{"formula": "rock-salt SrO", "sg": "Fm-3m", "xc": "PBEsol", "elastic stiffness coefficient c44 [GPa]": 53.95, "isotropic Poisson ratio (VRH)": 0.238, "vL (polycrystal) [km s⁻¹]": 5.834, "speed of sound (shear waves, polycrystal) [km s⁻¹]": 3.420, "elastic-constant Debye temperature TD [K]": 439.7, "lab value": "C44 59.5 GPa (single crystal, 200 K), Poisson's ratio 0.212 (rock salt, single crystal, 300 K, Hill average from single-crystal constants, ultrasonic pulse), longitudinal speed of sound 5.771 km/s (rock salt, single crystal, 298 K, Hill average from single-crystal constants, ultrasonic pulse), transverse speed of sound 3.49 km/s (240 K, Hill average of single-crystal elastic constants), Debye temperature 437.8 K (rock salt, 298 K, from elastic constants, Hill average of single-crystal elastic constants, ultrasonic pulse)"}
{"formula": "HfSiC2", "sg": "P-4m2, tetragonal", "xc": "PET-OMAD-S (machine-learned potential)", "elastic stiffness coefficient c44 [GPa]": 37.52, "isotropic Poisson ratio (VRH)": 0.356, "vL (polycrystal) [km s⁻¹]": 5.806, "speed of sound (shear waves, polycrystal) [km s⁻¹]": 2.747, "elastic-constant Debye temperature TD [K]": 392.1}
{"formula": "Mg2CaSb2", "sg": "P-3m1, trigonal", "xc": "PET-OMAD-S (machine-learned potential)", "elastic stiffness coefficient c44 [GPa]": 28.77, "isotropic Poisson ratio (VRH)": 0.227, "vL (polycrystal) [km s⁻¹]": 4.345, "speed of sound (shear waves, polycrystal) [km s⁻¹]": 2.582, "elastic-constant Debye temperature TD [K]": 281.3, "lab value": "longitudinal speed of sound 4.33 km/s (polycrystal), transverse speed of sound 2.716 km/s (polycrystal)"}
{"formula": "NbAs", "sg": "I41md", "case": "at 10 GPa", "xc": "PET-OMAD-S (machine-learned potential)", "elastic stiffness coefficient c44 [GPa]": 85.20, "isotropic Poisson ratio (VRH)": 0.312, "vL (polycrystal) [km s⁻¹]": 6.087, "speed of sound (shear waves, polycrystal) [km s⁻¹]": 3.181, "elastic-constant Debye temperature TD [K]": 418.2, "lab value": "NbAs (Weyl semimetal phase, I41md) at ambient pressure: Debye temperature 450 K (single crystal, calorimetric, thermal relaxation calorimetry)"}
{"formula": "Sr2N", "sg": "R-3m, rhombohedral", "xc": "PET-OMAD-S (machine-learned potential)", "elastic stiffness coefficient c44 [GPa]": 1.89, "isotropic Poisson ratio (VRH)": 0.277}
{"formula": "rock-salt NbC", "sg": "Fm-3m", "xc": "PBEsol", "elastic stiffness coefficient c44 [GPa]": 170.3, "isotropically averaged Drude plasma energy [eV]": 7.574, "bulk resistivity × MFP, directional mean [10⁻¹⁶ Ω m²]": 7.095, "isotropic Poisson ratio (VRH)": 0.229, "vL (polycrystal) [km s⁻¹]": 8.751, "speed of sound (shear waves, polycrystal) [km s⁻¹]": 5.189, "lab value": "C44 150 GPa (rock salt, single crystal), Poisson's ratio 0.21 (fcc)"}
{"formula": "SnAg2Y", "sg": "Fm-3m, cubic", "xc": "LDA", "elastic stiffness coefficient c44 [GPa]": 44.19, "isotropic Poisson ratio (VRH)": 0.401}
{"formula": "AlScN2", "sg": "P-4m2, tetragonal", "xc": "PET-OMAD-S (machine-learned potential)", "elastic stiffness coefficient c44 [GPa]": 69.90, "isotropic Poisson ratio (VRH)": 0.336, "vL (polycrystal) [km s⁻¹]": 8.577, "speed of sound (shear waves, polycrystal) [km s⁻¹]": 4.265, "elastic-constant Debye temperature TD [K]": 617.8}
{"formula": "Ta3VC2", "sg": "P3m1", "xc": "PET-OMat-S (machine-learned potential)", "elastic stiffness coefficient c44 [GPa]": 80.38, "isotropic Poisson ratio (VRH)": 0.302, "vL (polycrystal) [km s⁻¹]": 5.344, "speed of sound (shear waves, polycrystal) [km s⁻¹]": 2.846, "elastic-constant Debye temperature TD [K]": 400.3}
{"formula": "γ-CuI", "sg": "F-43m", "xc": "PBEsol", "elastic stiffness coefficient c44 [GPa]": 24.00, "isotropic Poisson ratio (VRH)": 0.351, "vL (polycrystal) [km s⁻¹]": 3.466, "speed of sound (shear waves, polycrystal) [km s⁻¹]": 1.659, "elastic-constant Debye temperature TD [K]": 187.2, "lab value": "C44 18.2 GPa (sphalerite), longitudinal speed of sound 2.797 km/s (zincblende, single crystal, 300 K, Hill average of single-crystal constants, ultrasonic pulse), Debye temperature 181 K (zincblende)"}
{"formula": "TaBeSi", "sg": "P63/mmc, hexagonal", "xc": "PET-OMAD-S (machine-learned potential)", "elastic stiffness coefficient c44 [GPa]": 137.8, "isotropic Poisson ratio (VRH)": 0.210, "vL (polycrystal) [km s⁻¹]": 5.921, "speed of sound (shear waves, polycrystal) [km s⁻¹]": 3.587, "elastic-constant Debye temperature TD [K]": 506.1}
{"formula": "Co2IrTa", "sg": "P4/mmm, tetragonal", "xc": "PET-OMAD-S (machine-learned potential)", "elastic stiffness coefficient c44 [GPa]": 200.1, "isotropic Poisson ratio (VRH)": 0.262, "vL (polycrystal) [km s⁻¹]": 5.544, "speed of sound (shear waves, polycrystal) [km s⁻¹]": 3.149, "elastic-constant Debye temperature TD [K]": 447.0}
{"formula": "Al", "case": "external pressure of 3 GPa", "xc": "PBEsol", "elastic stiffness coefficient c44 [GPa]": 46.24, "isotropic Poisson ratio (VRH)": 0.314, "vL (polycrystal) [km s⁻¹]": 7.264, "speed of sound (shear waves, polycrystal) [km s⁻¹]": 3.782, "elastic-constant Debye temperature TD [K]": 503.8, "lab value": "Al (Fm-3m) at ambient pressure: C44 28.5 GPa (single crystal, 293 K, ultrasonic), Poisson's ratio 0.34 (bulk), longitudinal speed of sound 6.42 km/s (approximate), transverse speed of sound 3080 m/s (mean value), Debye temperature 398 K (representative value)"}
{"formula": "In2ScYN4", "sg": "P4mm, tetragonal", "xc": "PET-OMat-S+D3(BJ) (machine-learned potential)", "elastic stiffness coefficient c44 [GPa]": 116.6, "isotropic Poisson ratio (VRH)": 0.237, "vL (polycrystal) [km s⁻¹]": 6.757, "speed of sound (shear waves, polycrystal) [km s⁻¹]": 3.969, "elastic-constant Debye temperature TD [K]": 559.5}
{"formula": "CuY", "sg": "Pm-3m, cubic", "xc": "PBEsol", "elastic stiffness coefficient c44 [GPa]": 40.28, "isotropically averaged Drude plasma energy [eV]": 5.243, "bulk resistivity × MFP, directional mean [10⁻¹⁶ Ω m²]": 11.09, "isotropic Poisson ratio (VRH)": 0.292, "vL (polycrystal) [km s⁻¹]": 4.526, "speed of sound (shear waves, polycrystal) [km s⁻¹]": 2.454, "lab value": "C44 31.9 GPa, Poisson's ratio 0.3 (from measured elastic constants)"}
{"formula": "γ-VH2", "sg": "Fm-3m", "xc": "LDA", "elastic stiffness coefficient c44 [GPa]": 105.7, "isotropic Poisson ratio (VRH)": 0.285, "vL (polycrystal) [km s⁻¹]": 8.210, "speed of sound (shear waves, polycrystal) [km s⁻¹]": 4.502, "elastic-constant Debye temperature TD [K]": 827.7}